First-principles data

[SevenNet-l3i5 (machine-learned potential)] IrCuCd₄Al₂ (R3m) (remark: without LO-TO splitting): maximum zone-center phonon frequency (no LO-TO splitting) = 307 cm-1
[GGA-PBEsol] ordered Cd₀.₅Hg₀.₅Te (P4̄m2), P = 1 GPa (remark: without LO-TO splitting): maximum zone-center phonon frequency (no LO-TO splitting) = 154 cm-1
[SevenNet-l3i5 (machine-learned potential)] Hf₃Zr₂B₄N (R3m) (remark: without LO-TO splitting): maximum zone-center phonon frequency (no LO-TO splitting) = 547 cm-1
[GGA-PBEsol] ordered Ge₀.₂₅Si₀.₇₅O₂ (Pmmm), shear strain of +1.5% between the [001] and [100] directions (remark: without LO-TO splitting): maximum zone-center phonon frequency (no LO-TO splitting) = 913 cm-1
[SevenNet-l3i5 (machine-learned potential)] WGeNi (I4mm) (remark: without LO-TO splitting): maximum zone-center phonon frequency (no LO-TO splitting) = 250 cm-1
[MACE-MPA-0 (machine-learned potential)] FeMn₂SnO₆ (R3) (remark: not the ground state; without LO-TO splitting): maximum zone-center phonon frequency (no LO-TO splitting) = 539 cm-1
[PET-OMAD-S (machine-learned potential)] NbGa₂ (P6/mmm) (remark: without LO-TO splitting): maximum zone-center phonon frequency (no LO-TO splitting) = 223 cm-1
[Stillinger-Weber (force field)] CdZnSeTe (Pmm2), -2% (001) biaxial strain (remark: without LO-TO splitting): maximum zone-center phonon frequency (no LO-TO splitting) = 310 cm-1
[PET-OMat-S (machine-learned potential)] D022 TaAl3 (I4/mmm), -1% uniaxial strain along [110] (remark: without LO-TO splitting): maximum zone-center phonon frequency (no LO-TO splitting) = 365 cm-1
[GGA-PBEsol] D019 Ti₃Ga (P6₃/mmc), uniaxial [112̄0] strain of -0.75% (remark: without LO-TO splitting): maximum zone-center phonon frequency (no LO-TO splitting) = 289 cm-1
[PET-MAD-S 1.6 (machine-learned potential)] Ge₇C (P3m1) (remark: without LO-TO splitting): maximum zone-center phonon frequency (no LO-TO splitting) = 618 cm-1
[SevenNet-l3i5 (machine-learned potential)] Pb₂ZrSnO₆ (P4/mmm) (remark: without LO-TO splitting): maximum zone-center phonon frequency (no LO-TO splitting) = 760 cm-1
[PET-OMAD-S (machine-learned potential)] PdPtCo2O4 (C2/m) (remark: without LO-TO splitting): maximum zone-center phonon frequency (no LO-TO splitting) = 709 cm-1
[rev-vdW-DF2] CdCl2-type CoCl₂, -0.75% (0001) biaxial strain (remark: without LO-TO splitting): maximum zone-center phonon frequency (no LO-TO splitting) = 258 cm-1
[EAM (force field)] TaCu (P4/nmm) (remark: doubtful: it relaxed to a cell whose proportions differ from the given one's by over 8%; without LO-TO splitting): maximum zone-center phonon frequency (no LO-TO splitting) = 203 cm-1
[vdW-DF-cx] IrRh (P4/mmm), -0.75% (001) biaxial strain (remark: without LO-TO splitting): maximum zone-center phonon frequency (no LO-TO splitting) = 224 cm-1
[PW91] InCu₃O₂ (R3̄m), +2.4% (0001) biaxial strain (remark: without LO-TO splitting): maximum zone-center phonon frequency (no LO-TO splitting) = 600 cm-1
[DFT-LDA] Cd2AsBr (R3m) (remark: without LO-TO splitting): maximum zone-center phonon frequency (no LO-TO splitting) = 218 cm-1
[PET-OMat-S (machine-learned potential)] Hf₃Co₃Ge₂Si (P6̄2m) (remark: without LO-TO splitting): maximum zone-center phonon frequency (no LO-TO splitting) = 330 cm-1
[SevenNet-l3i5 (machine-learned potential)] La₃InN (Pm3̄m), in the Lu₃InN lattice (remark: without LO-TO splitting): maximum zone-center phonon frequency (no LO-TO splitting) = 313 cm-1
[GGA-PBEsol] 4H-SiC (P63mc), -0.5% biaxial strain in the (10-10) plane (remark: without LO-TO splitting): maximum zone-center phonon frequency (no LO-TO splitting) = 916 cm-1; vs expt.: unstrained SiC (3C (zinc blende), F-43m): highest zone-centre phonon 797.5 cm⁻¹ (292 K, FTIR reflectance)
[GGA-PBE] 2H delafossite AlCuO₂ (remark: without LO-TO splitting): maximum zone-center phonon frequency (no LO-TO splitting) = 812 cm-1; vs expt.: AlCuO2 (delafossite, R-3m): highest zone-centre phonon 767 cm⁻¹ (powder, Raman spectroscopy)
[PET-OMat-S+D3(BJ) (machine-learned potential)] LiCaSb (P4/nmm), +2% (001) biaxial strain (remark: without LO-TO splitting): maximum zone-center phonon frequency (no LO-TO splitting) = 390 cm-1
[GFN1-xTB (tight binding)] Ge₅Si (P3m1), under biaxial strain of +2% in the (0001) plane, other dimensions fixed (remark: without LO-TO splitting): maximum zone-center phonon frequency (no LO-TO splitting) = 291 cm-1
[PBE+SOC] cubic RbPbI₃ (Pm3̄m) (remark: without LO-TO splitting): maximum zone-center phonon frequency (no LO-TO splitting) = 46 cm-1
[PET-OMat-S (machine-learned potential)] TiMoRe2 (Fm-3m), -2% biaxial strain in the (110) plane (remark: without LO-TO splitting): maximum zone-center phonon frequency (no LO-TO splitting) = 298 cm-1
[GGA-PBEsol] KBe2BO3F2 (R-3c) (remark: without LO-TO splitting): maximum zone-center phonon frequency (no LO-TO splitting) = 1298 cm-1
[GGA-PBE] SnCdSeTe (P4/mmm) (remark: without LO-TO splitting): maximum zone-center phonon frequency (no LO-TO splitting) = 127 cm-1
[PET-MAD-S 1.6 (machine-learned potential)] In₂GaSb₃ (Imm2) (remark: without LO-TO splitting): maximum zone-center phonon frequency (no LO-TO splitting) = 203 cm-1
[PBE+D3(BJ)] ZrPtS₄ (P2/m), -0.8% (100) biaxial strain (remark: without LO-TO splitting): maximum zone-center phonon frequency (no LO-TO splitting) = 345 cm-1
[MACE-MPA-0 (machine-learned potential)] Ba₄MgZr₅O₁₅ (Cmmm) (remark: without LO-TO splitting): maximum zone-center phonon frequency (no LO-TO splitting) = 819 cm-1
[GGA-PBEsol] ZnSiN₂ (R3m), uniaxial [112̄0] strain of -1.5% (remark: without LO-TO splitting): maximum zone-center phonon frequency (no LO-TO splitting) = 1005 cm-1